Simulation summary

ordered AlAs0.25P0.75 (P-43m) | PBEsol | stiffness matrix element C44 57.43 GPa | Hill-averaged Poisson ratio 0.275 | Vickers hardness (empirical model) 6.657 GPa | longitudinal wave speed cL in a polycrystal 7.223 km s⁻¹ | aggregate shear-wave velocity VS 4.027 km s⁻¹ | Debye characteristic temperature from elastic data 483.4 K
ordered SnSe1.25S0.75 (Cm), ε_[100] = -1%, uniaxial | PBE | a-axis lattice constant 13.15 angstrom | b-axis length 7.627 angstrom | c 7.789 angstrom | density 5.021 g/cc | nearest-neighbor distance averaged over all atoms 2.662 angstrom | smallest first-neighbour distance of tin 2.606 angstrom
cubic KTaO3, (001)-plane biaxial strain: +2% | vdW-DF-cx | E_strain 14.37 meV per atom | mean in-plane stress (negative in compression) 8.860 GPa
Sc8P3I3 (C2/m), ε_[001] = -1%, uniaxial | PBE | longest Sc bond length in the first coordination shell 3.310 angstrom | average lateral strain 0.264 %
CdSnAsBi (R3m) | PW91 (remark: doubtful: it includes the strain energy of another functional's geometry) | E_f -0.03 eV/atom
Li6AsO5Cl (F-43m), +1.5% biaxial strain in the (001) plane | HSE06@PBE | calculated electronic band gap 5.58 eV
ordered HgSe0.4Te0.6 (R3m), (001)-plane biaxial strain: +3% | PBEsol (remark: doubtful: the gap is so narrow that the bands may be crossed or inverted) | calculated electronic band gap 0.03 eV
4H-SiC (P6_3mc), initial space group P63mc | HSE06@PBE | calculated electronic band gap 3.19 eV [experimental value: band gap = 3.28 eV (4H, p-type)]
BiTaO4 (Cmmm), initial space group P2/m | PBEsol | average volume per atom 14.1 A^3/atom [experimental value: BiTaO4 (Pnna): volume = 13.72 Å³/atom (diffraction)]
WSiC2 (P-4m2) | RPBE | DOS(EF) 0.706 states/eV per atom | mean Fermi velocity ⟨vF⟩ 4.010 10⁵ m/s
HfS2, sheet, +1.5% in-plane uniaxial strain perpendicular to the shortest lattice vector | PBE (remark: without LO-TO splitting) | highest phonon wavenumber at q = 0 (without LO–TO splitting) 313 cm-1
HfSi3C2Ge2 (Amm2), pressurized to 10 GPa | PBEsol | a-axis lattice constant 3.711 angstrom | b-axis length 5.994 angstrom | c 10.78 angstrom | density 5.984 g/cc | nearest-neighbor distance averaged over all atoms 2.003 angstrom | Hf-site bond length averaged over the 2 nearest neighbours 2.077 angstrom
Sn4Ge3C (P-43m) | SCAN | DOS(EF) 0.093 states/eV per atom
spinel MgGa2O4 (Fd-3m) | mBJ (remark: doubtful) | harmonic mean of the directional hole effective masses 1.771 m_e
MnCoPt3Ni3 (Pmm2) | PBE | average volume per atom 13.2 A^3/atom
Hf3SnS8, sheet, in the SnPt3S8 lattice | HSEsol | calculated lowest direct band-gap energy E_dir 0.837 eV